[r2SCAN+rVV10] Sr2NbO4 (#139): bulk modulus = 145 GPa
[r²SCAN] Sc6Ni2Ge (#71): bulk modulus = 81 GPa
[r²SCAN] K2Ta4O11 (#167): bulk modulus = 189 GPa
[r²SCAN] layered perovskite cesium antimony bromide: bulk modulus = 12 GPa [measured: bulk modulus 13.1 GPa (trigonal layered halide perovskite, powder, high-pressure synchrotron XRD)]